{"compound": "In2Ga3AlN6", "space_group": "Cm", "system": "neutral Al-on-Ga antisite (site 2 of 3), 36-atom cell", "method": "HSE06@PBE", "calculated widest gap in the density of states around E_F [eV]": 2.142, "calculated HOMO-LUMO energy gap ΔE_HL [eV]": 2.142}
{"compound": "MoTe2", "system": "As_Te defect in a sheet, As doping level: 12.5%", "method": "HSE06", "remark": "doubtful", "calculated widest gap in the density of states around E_F [eV]": 0.588, "total magnetization of the cell [μB]": 1}
{"compound": "ordered Hf0.5Zr0.5GeO4", "space_group": "P422, no. 89", "method": "HSE06@PBE", "calculated widest gap in the density of states around E_F [eV]": 5.820, "calculated HOMO-LUMO energy gap ΔE_HL [eV]": 5.820}
{"compound": "ordered Cd0.25Zn0.75S0.75Se0.25", "space_group": "Cm, no. 8", "system": "P_S defect (site 2 of 6), P doping level: 16.7%", "method": "r2SCAN", "calculated widest gap in the density of states around E_F [eV]": 1.261, "calculated HOMO-LUMO energy gap ΔE_HL [eV]": 0.000}
{"compound": "GaS", "system": "As_S defect in a sheet, in-plane strain ε_xx = ε_yy = +1.2%, 25% As", "method": "AM05", "remark": "doubtful: the moment doesn't fit the electron count, so bands are partly filled on this k-mesh", "calculated widest gap in the density of states around E_F [eV]": 1.255, "calculated HOMO-LUMO energy gap ΔE_HL [eV]": 0.000}
{"compound": "MgTiGeO5", "space_group": "Amm2", "system": "Au substituting for Mg (site 2 of 2), 1 in 6", "method": "PBEsol", "calculated widest gap in the density of states around E_F [eV]": 1.438, "calculated HOMO-LUMO energy gap ΔE_HL [eV]": 0.298}
{"compound": "ordered W0.5Mo0.5S0.5Te1.5", "space_group": "P3m1, no. 156", "system": "vanadium incorporated on the Mo sublattice, sublattice concentration 1/4", "method": "rVV10", "calculated widest gap in the density of states around E_F [eV]": 0.243, "calculated HOMO-LUMO energy gap ΔE_HL [eV]": 0.000}
{"compound": "LiCl", "space_group": "P3m1", "system": "Se substituting for Cl, 1 in 18", "method": "HSE06@PBE", "calculated widest gap in the density of states around E_F [eV]": 3.534, "calculated HOMO-LUMO energy gap ΔE_HL [eV]": 1.767, "total magnetization of the cell [μB]": 1, "largest local magnetic moment (spin contribution) [μB]": 0.347, "measured": "undoped LiCl (Fm-3m): band gap = 9.4 eV"}
{"compound": "LiInAsCl", "space_group": "R3m, no. 160", "method": "HSE06@PBE", "calculated widest gap in the density of states around E_F [eV]": 1.565, "calculated HOMO-LUMO energy gap ΔE_HL [eV]": 1.565}
{"compound": "ordered Sn0.1Ge0.6Si0.3", "space_group": "Cm, no. 8", "method": "GFN1-xTB (tight binding)", "calculated widest gap in the density of states around E_F [eV]": 0.209, "calculated HOMO-LUMO energy gap ΔE_HL [eV]": 0.209}
{"compound": "AgCuS", "space_group": "Pnma, no. 62", "system": "Se_S defect, sublattice concentration 1/8", "method": "HSE06+D3(BJ)", "calculated widest gap in the density of states around E_F [eV]": 1.260, "calculated HOMO-LUMO energy gap ΔE_HL [eV]": 1.260, "measured": "undoped AgCuS (room-temperature orthorhombic (beta), Cmc21): band gap = 1.25 eV (powder, 300 K, diffuse reflectance)"}
{"compound": "ordered Cd0.2Zn0.8O", "space_group": "Cm, no. 8", "system": "V_O^{0} defect (site 4 of 5), supercell size: 30 atoms", "method": "PBE", "calculated widest gap in the density of states around E_F [eV]": 1.230, "calculated HOMO-LUMO energy gap ΔE_HL [eV]": 1.230}
{"compound": "Mo2SSe2Te", "space_group": "P3m1", "method": "vdW-DF-cx", "calculated widest gap in the density of states around E_F [eV]": 0.354, "calculated HOMO-LUMO energy gap ΔE_HL [eV]": 0.354}
{"compound": "InGaAl2O6", "space_group": "R3", "system": "neutral Ga vacancy, 40-atom cell", "method": "PBE", "calculated widest gap in the density of states around E_F [eV]": 2.615, "calculated HOMO-LUMO energy gap ΔE_HL [eV]": 0.017}
{"compound": "LiHS", "space_group": "Pmc2_1, no. 26", "system": "Mn_Li defect, Mn doping level: 25%", "method": "r2SCAN", "calculated widest gap in the density of states around E_F [eV]": 1.000, "calculated HOMO-LUMO energy gap ΔE_HL [eV]": 0.138}
{"compound": "HgZnS2", "space_group": "P63mc", "method": "PBE", "calculated widest gap in the density of states around E_F [eV]": 0.475, "calculated HOMO-LUMO energy gap ΔE_HL [eV]": 0.475}
{"compound": "antifluorite K2S", "system": "Cl_S defect, sublattice concentration 1/8", "method": "TPSS", "calculated widest gap in the density of states around E_F [eV]": 2.222, "calculated HOMO-LUMO energy gap ΔE_HL [eV]": 0.000}
{"compound": "CdPtF6", "space_group": "R-3, no. 148", "system": "V_Cd^{0} defect, supercell size: 32 atoms", "method": "HSE06", "calculated widest gap in the density of states around E_F [eV]": 2.775, "calculated HOMO-LUMO energy gap ΔE_HL [eV]": 0.000, "total magnetization of the cell [μB]": 2, "largest local magnetic moment (spin contribution) [μB]": 0.257}
{"compound": "ordered W0.25Mo0.75Se1.75Te0.25", "space_group": "P1, no. 1", "method": "HSE06@PBE", "calculated widest gap in the density of states around E_F [eV]": 1.167, "calculated HOMO-LUMO energy gap ΔE_HL [eV]": 1.167}
{"compound": "Ge3Si4", "space_group": "Cm", "system": "P substituting for Si (site 3 of 8), 6.25% P", "method": "GFN1-xTB (tight binding)", "calculated widest gap in the density of states around E_F [eV]": 0.383, "calculated HOMO-LUMO energy gap ΔE_HL [eV]": 0.000}
{"compound": "cubic Na3Bi", "method": "r2SCAN", "calculated widest gap in the density of states around E_F [eV]": 0.260, "calculated HOMO-LUMO energy gap ΔE_HL [eV]": 0.260, "measured": "Na3Bi (6-layer polytype, P63/mmc): band gap = 0.07 eV (film, 3 layers, 4.5 K, scanning tunnelling spectroscopy)"}
{"compound": "ScAlN2", "space_group": "Cm", "system": "Mg substituting for Sc (site 3 of 3), 1 in 6", "method": "HSE06", "calculated widest gap in the density of states around E_F [eV]": 3.139, "calculated HOMO-LUMO energy gap ΔE_HL [eV]": 0.579, "total magnetization of the cell [μB]": 1, "largest local magnetic moment (spin contribution) [μB]": 0.413}
{"compound": "Bi2Sb2As2Se2Te7", "system": "I substituting for Se (6-fold site) in a sheet, 1 in 4", "method": "r2SCAN", "calculated widest gap in the density of states around E_F [eV]": 0.489, "calculated HOMO-LUMO energy gap ΔE_HL [eV]": 0.000}
{"compound": "ferroelectric NaNO2", "method": "PBE", "calculated widest gap in the density of states around E_F [eV]": 2.451, "calculated HOMO-LUMO energy gap ΔE_HL [eV]": 2.451, "measured": "optical gap = 3.14 eV (293 K)"}
{"compound": "PbCdSSe", "space_group": "R3m", "method": "HSE06", "calculated widest gap in the density of states around E_F [eV]": 1.820, "calculated HOMO-LUMO energy gap ΔE_HL [eV]": 1.820}
{"compound": "Sn4S7Se", "space_group": "P3m1", "system": "neutral S vacancy (site 3 of 7), 36-atom cell", "method": "PBEsol+D3", "calculated widest gap in the density of states around E_F [eV]": 0.535, "calculated HOMO-LUMO energy gap ΔE_HL [eV]": 0.535}
{"compound": "Ba2LaTaO6", "space_group": "Pm, no. 6", "method": "PBE", "calculated widest gap in the density of states around E_F [eV]": 3.065, "calculated HOMO-LUMO energy gap ΔE_HL [eV]": 3.065}
{"compound": "Cs2AgAlCl6", "space_group": "Fm-3m", "system": "neutral Ag vacancy, 40-atom cell", "method": "HSE06", "calculated widest gap in the density of states around E_F [eV]": 3.666, "calculated HOMO-LUMO energy gap ΔE_HL [eV]": 0.283, "total magnetization of the cell [μB]": 1, "largest local magnetic moment (spin contribution) [μB]": 0.139}
{"compound": "AlBAs2", "space_group": "R3m, no. 160", "method": "LDA", "calculated widest gap in the density of states around E_F [eV]": 0.334, "calculated HOMO-LUMO energy gap ΔE_HL [eV]": 0.334}
{"compound": "defect chalcopyrite HgGa2Se4", "space_group": "I-4", "system": "Sb substituting for Se, 1 in 20", "method": "HSE06@PBE", "calculated widest gap in the density of states around E_F [eV]": 0.800, "calculated HOMO-LUMO energy gap ΔE_HL [eV]": 0.800, "total magnetization of the cell [μB]": 1, "largest local magnetic moment (spin contribution) [μB]": 0.239, "measured": "undoped HgGa2Se4 (I-4): band gap = 1.8 eV (powder, 295 K, diffuse reflectance)"}
{"compound": "ordered Hf0.75Zr0.25Se2", "space_group": "P2/m, no. 10", "system": "S_Se defect (site 2 of 4), sublattice concentration 1/16", "method": "HSE06@PBE", "calculated widest gap in the density of states around E_F [eV]": 1.262, "calculated HOMO-LUMO energy gap ΔE_HL [eV]": 1.262}
{"compound": "ordered Sc0.8In0.2N", "space_group": "C2/m, no. 12", "method": "PBE+rVV10L", "calculated widest gap in the density of states around E_F [eV]": 0.726, "calculated HOMO-LUMO energy gap ΔE_HL [eV]": 0.726}